Simulation summary

monoclinic ZrO2 [P21/c], +1.5% biaxial strain in the (001) plane
functional: SevenNet-l3i5 (machine-learned potential)
volume: 12.4 Å³/atom
experiment: unstrained ZrO2 (P21/c): volume = 11.70 Å³/atom (diffraction)

LuSe [P63/mmc]
functional: DFT (LDA)
formation energy: -1.69 eV/atom

ordered WS1.5Se0.5 [P-6m2], P-6m2 ordering, 20% unlike pairs
functional: r2SCAN+D3(BJ)
density: 8.086 g/cm³
mean distance to the nearest neighbour: 2.427 Å
lattice constant a: 3.200 Å
lattice constant c: 25.14 Å

HfMo2N3 [P63/mmc]
functional: PET-OMat-S (machine-learned potential)
volume: 10.7 Å³/atom